Experiment gives LiCl (Fm-3m) a highest zone-centre phonon of 201 cm⁻¹ (film, far-infrared transmission). When LiCl (space group P63mc) (+4.5% shear strain between [0001] and [11-20]) is calculated with PBEsol (remark: without LO-TO splitting), the highest zone-center phonon is 374 cm-1. When Sn3C2Ge (space group I-4m2) is calculated with PBE (remark: without LO-TO splitting), the highest zone-center phonon is 518 cm-1. When NiTi austenite is calculated with PBE (remark: without LO-TO splitting), the highest zone-center phonon is 203 cm-1. We ran r2SCAN on NiAs-type NbS (space group P63/mmc) (+3% biaxial strain in the (0001) plane) (remark: without LO-TO splitting) and found that its highest zone-center phonon is 363 cm-1. When GeHfO4 (space group F-43m) is calculated with PBE+U (remark: without LO-TO splitting), the highest zone-center phonon is 989 cm-1. Experiment gives SnO2 (rutile (cassiterite), P42/mnm) at ambient pressure a highest zone-centre phonon of 773 cm⁻¹ (Raman). We ran rigid-ion Morse (force field) on rutile SnO2 (under an applied pressure of 4.5 GPa) (remark: without LO-TO splitting) and found that its highest zone-center phonon is 885 cm-1. We ran PET-OMat-S+D3(BJ) (machine-learned potential) on InGaSb2 (space group P3m1) (+2% biaxial strain in the (0001) plane, other dimensions held) (remark: without LO-TO splitting) and found that its highest zone-center phonon is 192 cm-1. We ran PBE+D3(BJ) on GeSSe (space group P3m1) (remark: without LO-TO splitting) and found that its highest zone-center phonon is 348 cm-1. Experiment gives unstrained SiC (3-layer polytype, F-43m) a highest zone-centre phonon of 795 cm⁻¹ (Raman). We ran PBEsol on SiC (space group P3m1) (-2.4% biaxial strain in the (10-10) plane) (remark: without LO-TO splitting) and found that its highest zone-center phonon is 974 cm-1. When Cd4STe3 (space group Pmm2) is calculated with Stillinger-Weber (force field) (remark: without LO-TO splitting), the highest zone-center phonon is 346 cm-1. We ran MACE-MPA-0 (machine-learned potential) on AgAuRh2 (space group P2/m) (remark: without LO-TO splitting) and found that its highest zone-center phonon is 196 cm-1. Measurements on unstrained CsI (Pm-3m) find a highest zone-centre phonon of 63.71 cm⁻¹ (measured phonon dispersion). We ran PBE+D3(BJ) on CsI (space group Fm-3m) (+3% (001) biaxial strain) (remark: without LO-TO splitting) and found that its highest zone-center phonon is 67 cm-1. We ran r2SCAN on Ga2AlN3 (space group Imm2) (remark: without LO-TO splitting) and found that its highest zone-center phonon is 714 cm-1. We ran PBEsol on ZnHg2Te3 (space group C2) (-1% (100) biaxial strain) (remark: without LO-TO splitting) and found that its highest zone-center phonon is 199 cm-1. When GaAlN2 (space group R-3m) is calculated with rev-vdW-DF2 (remark: without LO-TO splitting), the highest zone-center phonon is 670 cm-1. We ran PBEsol on Cd2MgSeTe2 (space group P3m1) (uniaxial strain ε = -2.4% along [1-100]) (remark: without LO-TO splitting) and found that its highest zone-center phonon is 248 cm-1. When rock salt ZrN (space group Fm-3m) (+2.4% (001) biaxial strain) is calculated with PET-MAD-S 1.6 (machine-learned potential) (remark: without LO-TO splitting), the highest zone-center phonon is 491 cm-1. When Al2ScLuO6 (space group P2_1/c) is calculated with MACE-MPA-0 (machine-learned potential) (remark: without LO-TO splitting), the highest zone-center phonon is 798 cm-1. We ran vdW-DF2 on Sn2GeSi (space group P-4m2) (remark: without LO-TO splitting) and found that its highest zone-center phonon is 287 cm-1. We ran PET-OMAD-S+D3(BJ) (machine-learned potential) on Al2AsSb (space group P3m1) (uniaxial strain ε = +1% along [1-100]) (remark: without LO-TO splitting) and found that its highest zone-center phonon is 362 cm-1. When GaI3O9 (space group P6_3) (same cell size and shape as AlI3O9) is calculated with r2SCAN (remark: without LO-TO splitting), the highest zone-center phonon is 831 cm-1. In the lab, unstrained ZrO2 (tetragonal, P42/nmc) shows a highest zone-centre phonon of 648 cm⁻¹ (powder, Raman spectroscopy). We ran PBE on tetragonal ZrO2 (+1% (001) biaxial strain) (remark: without LO-TO splitting) and found that its highest zone-center phonon is 608 cm-1. Experiment gives unstrained SiO2 (P3221) a highest zone-centre phonon of 1157 cm⁻¹ (1.5 K, infrared reflectivity fit). We ran PBEsol on α-quartz SiO2 (+1.2% (0001) biaxial strain) (remark: without LO-TO splitting) and found that its highest zone-center phonon is 1144 cm-1. When Ga2AsSb (space group P3m1) (same cell size and shape as In2AsSb) is calculated with PBEsol (remark: without LO-TO splitting), the highest zone-center phonon is 189 cm-1.